Calculated properties

| formula | symmetry | system | theory | remark | result | observed |
|---|---|---|---|---|---|---|
| alpha-uranyl oxide | P-3m1 | no spin | HSE | - | volume 12.5 Å³ per atom | UO3 (Pm-3m): volume = 18.06 Å³/atom (diffraction) |
| low quartz (silicon dioxide) | - | (01-11) face | r²SCAN | - | ionization potential 8.31 eV | SiO2 (amorphous): ionisation energy = 9.4 eV |
| rhombohedral Sc4ZnGa3 | R-3m | - | r²SCAN | - | net magnetic moment 0.00 μB per atom | - |
| cubic ScCo2Sn | Fm-3m | - | r²SCAN | - | largest atomic moment 1.31 μB; magnetisation 0.00 T; size of the spin polarisation at Fermi level 0.00 %; lead of parallel spins over the best other order -57 meV per magnetic atom | ordered moment = 0.55 μB (for Co, magnetization at 5 K), saturation moment per atom = 0.255 μB (at 4.2 or 5 K) |
| SmPtGe2 | Immm | - | r²SCAN | 4f moments left out | net magnetic moment 0.00 μB per atom | - |
| orthorhombic ScTi2N3 | Immm | - | phonons alone in r2SCAN, at 300 K | - | mean free path of electrons at 300 K in r2SCAN, with any correction for spin-orbit coupling 4.9 nm; phonon-limited resistivity at 300 K in r2SCAN, with any correction for spin-orbit coupling 19.17 μΩ cm | - |
| La2O2Te | I4/mmm | (103) surface | r²SCAN | - | surface energy 0.68 J/m² | - |
| rhombohedral La6WO12 | R-3 | - | Boltzmann equation in the hybrid HSE06 | - | share of the lattice thermal conductivity that is tunnelling between modes at 300 K by the Boltzmann equation in HSE06 14.68 %; ratio of the best direction's lattice thermal conductivity to the worst's at 300 K by the Boltzmann equation in HSE06 1.19; lattice thermal conductivity in HSE06 at 300 K in the worst direction 2.82 W/(m K); mean width of the phonons, as a share of their frequency, at 300 K by the Boltzmann equation in HSE06 3.08 %; mean lattice thermal conductivity at 300 K by the Boltzmann equation in HSE06 3.00 W/(m K) | - |